Zr8Cu2FeNi in P422, +1.8% shear strain between [001] and [110]
functional: r2SCAN
mean distance to the nearest neighbour: 2.705 Å
shortest distance from Zr to its first shell of neighbours: 2.721 Å
longest distance from Zr to its first shell of neighbours: 3.473 Å

bismuth niobate (BiNbO4) in I41/amd, No. 141
functional: PBEsol
bulk modulus: 122 GPa

AgInSn in F-43m, No. 216
functional: LDA
volume: 23.1 Å³/atom

ordered Cd0.75Zn0.25 in Fm-3m, No. 225
functional: AM05
density of states within about 0.2 eV of the Fermi level: 0.372 states/eV per atom
mean Fermi velocity: 15.08 10⁵ m/s

YAgAl in P-6m2
functional: RPA@r²SCAN
formation energy: -0.44 eV/atom

NbO5V in Cc, No. 9
functional: r2SCAN
formation energy: -2.70 eV/atom

Co3CuZr8 in C222, No. 21, (010)-plane biaxial strain: +1%, cell clamped out of plane
functional: PBEsol
density of states within about 0.4 eV of the Fermi level: 1.239 states/eV per atom
energy relative to the unstrained cell: 2.790 meV/atom
mean in-plane stress, positive in tension: 2.450 GPa

AgRh2 in P-3m1, No. 164
functional: MGGAC
calculated band gap: 0.00 eV

Rh4Zn3Bi in I4/mmm
functional: HSE06
density of states within about 0.2 eV of the Fermi level: 0.144 states/eV per atom

BaMg3O6Sr2 in C2, No. 5
functional: B3LYP
calculated smallest direct gap: 5.242 eV

Cu2CdSnSe4 in Fmm2
functional: HSE06
calculated band gap: 0.63 eV
experiment: Cu2CdSnSe4 (I-42m): band gap 0.96 eV

Zr3SSe3Te2 in Cm
functional: MACE-MPA-0 (machine-learned potential)
remark: doubtful: it includes the strain energy of another functional's geometry
formation energy: -1.21 eV/atom

Co3Mn2NiPt2 in I-4m2, No. 119
functional: PBEsol
net magnetic moment: 1.04 μB/atom

HgMnSSe in Cm
functional: r2SCAN
formation energy: -0.60 eV/atom

calcium metaborate (CaB2O4) in Cccm, No. 66
functional: vdW-DF-cx
mean electron effective mass: 1.17 m_e

CdOZnZr4 in P-1, No. 2
functional: r2SCAN
volume: 18.5 Å³/atom

AgAlCo2Te4 in I-42m, No. 121
functional: r2SCAN
remark: not the ground state; doubtful
volume: 26.2 Å³/atom

sinoite (disilicon dinitride oxide), strained +2.4% in shear between [100] and [010]
functional: HSE06
mean electron effective mass: 0.46 m_e

MoCo4Ga3 in P4/mmm
functional: PBEsol
lowest optical phonon at the zone centre (negative if imaginary): 96.15 cm⁻¹

Ag3Dy3GeSi2 in P-62m, No. 189
functional: HISS
calculated band gap: 0.00 eV

BNi4Y in P6/mmm, No. 191, biaxially strained by -0.5% in the (0001) plane
functional: SevenNet-l3i5 (machine-learned potential)
volume: 12.4 Å³/atom

AuPt3Y2 in P4mm, No. 99
functional: r2SCAN
lowest optical phonon at the zone centre (negative if imaginary): 19.29 cm⁻¹

Ga2La5Sn in I4/mcm, No. 140
functional: SCAN+rVV10
density of states within about 0.4 eV of the Fermi level: 1.017 states/eV per atom

Ti5Ir in P4/mmm
functional: optB88-vdW
density of states within about 0.2 eV of the Fermi level: 1.281 states/eV per atom

urea (CH4N2O) in P-421m, No. 113, 3 GPa
functional: rVV10
hole mass (harmonic mean over directions): 4.347 m_e

N7Ru3Ti2Zr2 in R3m, No. 160
functional: r2SCAN
density of states within about 0.4 eV of the Fermi level: 0.284 states/eV per atom

C7H8N4Se in P21, No. 4
functional: rev-vdW-DF2
remark: doubtful
mean electron effective mass: 5.22 m_e

silver(II) hexafluoroantimonate (AgSb2F12) in P-1, No. 2, biaxially strained by -0.8% in the (001) plane
functional: r²SCAN+D3(BJ)
longest distance from Ag to its first shell of neighbours: 2.132 Å
strain normal to the (001) plane: 0.651 %

Be2STe3Zn2 in Pmm2, No. 25, 0.5 GPa
functional: MACE-MPA-0 (machine-learned potential)
volume: 23.7 Å³/atom

CoIn3 in P42/mnm, No. 136, +2.25% [110] uniaxial strain, lateral dimensions fixed
functional: r2SCAN
energy relative to the unstrained cell: 4.592 meV/atom
uniaxial stress, positive in tension: 3.177 GPa

SeOF2 in P21/m
functional: rev-vdW-DF2
shear modulus (Hill average): 6.92 GPa
Young's modulus (Hill average): 17.47 GPa
Poisson's ratio (Hill average): 0.261

RhZr8 in I4/mmm, No. 139, fixed Nb8Rh cell
functional: HSE06
density of states within about 0.2 eV of the Fermi level: 0.959 states/eV per atom